crystal & space group & system & functional & remark & result & lab value \\
\hline
RhMo$_3$ & Pm-3n, No. 223 & +0.75% isotropic strain within the (110) plane & BEEF-vdW & - & N(E) within ~0.2 eV of E$_F$ 1.370 states/eV per atom; ΔE vs. the undeformed cell 1.858 meV/atom; average in-plane stress (tensile positive) 2.755 GPa & - \\
Ir$_6$NbTi$_5$ & Immm, No. 71 & - & SevenNet-l3i5 (machine-learned potential) & - & G$_{VRH}$ 41.16 GPa; polycrystalline Young's modulus (Hill) 116.6 GPa; Poisson's ratio (Voigt–Reuss–Hill average) 0.417; isotropic aggregate V$_P$ 4.638 km s⁻¹; transverse acoustic velocity v$_T$ in polycrystalline form 1.753 km s⁻¹; Debye temperature Θ$_D$ from the average sound velocity 238.3 K & - \\
Ta5C3P2 & R-3m & +1.5% uniaxial strain along [0001] & r²SCAN & - & length of lattice vector a 3.216 angstrom; length of lattice vector c 43.40 angstrom; calculated density 12.85 g cm⁻³; mean nearest-neighbor separation 2.293 angstrom; shortest P–neighbor distance in the first coordination shell 2.551 angstrom; longest P bond length in the first coordination shell 2.562 angstrom & - \\
Li4HF3 & Pm-3m & -0.75% uniaxial strain along [111] & WC & - & harmonic average of the effective mass of holes over crystal directions 2.078 mₑ; ΔE vs. the undeformed cell 0.183 meV/atom; uniaxial normal stress (compression negative) -0.977 GPa & - \\
Pd$_8$Pt$_2$Mn & C2/m, No. 12 & AFM, alternating (010) planes & PBEsol & - & calculated density 13.48 g cm⁻³; mean nearest-neighbor separation 2.706 angstrom & - \\
CaLaAuGa & P42/mmc & - & PBEsol & - & N(E) within ~0.4 eV of E$_F$ 0.647 states/eV per atom & - \\
Ga5AlB2N8 & P3m1 & at 12 GPa & PBEsol & - & harmonic average of the effective mass of holes over crystal directions 0.677 mₑ & - \\
Ni$_3$PtS$_6$ & R-3, No. 148 & R-3 ordering, 50% unlike pairs & HSE06 & doubtful: it includes the strain energy of another functional's geometry & E$_{form}$ -0.27 eV/atom & - \\
MoAl$_6$O$_{12}$ & R-3, No. 148 & - & PBEsol & - & volume 9.1 Å3/atom & - \\
Ti2TaCu6 & P6/mmm & at 1.5 GPa & TM & - & calculated bandgap energy 0.00 eV & - \\
Ag2InAsS4 & Aem2 & - & PBEsol & doubtful: the cells may differ in a second way, such as a distortion that only some of them made, so their differences needn't come from the stated change & energy relative to the ordered I-4 structure -29.30 meV/atom & - \\
Ga$_3$In$_3$PSb$_5$ & Pmm2, No. 25 & -2.4% isotropic strain within the (001) plane & N12-SX & - & calculated bandgap energy 0.00 eV & - \\
Ta5Mn4Fe & P4/mmm & - & PET-OMat-S (machine-learned potential) & - & G$_{VRH}$ 100.3 GPa; polycrystalline Young's modulus (Hill) 261.8 GPa; elastic stiffness constant C$_{11}$ 402.1 GPa; elastic stiffness constant C$_{12}$ 137.4 GPa; elastic stiffness constant C$_{13}$ 134.4 GPa; elastic stiffness constant C$_{33}$ 399.2 GPa & - \\
Mn$_6$BGe$_2$ & P-62m, No. 189 & under uniaxial strain of +1.5% in the [11-20] direction & TM & - & N(E) within ~0.2 eV of E$_F$ 0.577 states/eV per atom; spin polarisation near the Fermi level 10.94 %; largest single-site spin moment (m$_{max}$) 2.999 μ_B & - \\
Ag2HfCl6 & R-3 & - & evGW@r2SCAN & - & calculated minimum direct energy gap 6.201 eV & - \\
Au$_4$V & C2/m, No. 12 & -2.4% (001) biaxial strain, out-of-plane dimension fixed & r²SCAN & - & N(E) within ~0.4 eV of E$_F$ 0.464 states/eV per atom; largest single-site spin moment (m$_{max}$) 2.346 μ_B; ΔE vs. the undeformed cell 21.11 meV/atom; average in-plane stress (tensile positive) -8.896 GPa & unstrained Au4V (I4/m): ordered moment 1 μB (for V, pulsed-field magnetization) \\